{"compound": "CuC4N6", "space_group": "P42/mnm", "system": "in the MnC4N6 lattice", "method": "DFT (PBEsol)", "elastic constant C44 [GPa]": 8.55, "largest spin moment on one atom [μB]": 0.625, "Poisson's ratio (Hill average)": 0.281, "observed": "unstrained CuC4N6 (Pnnm): ordered moment = 1.05 μB (powder, for Cu)"}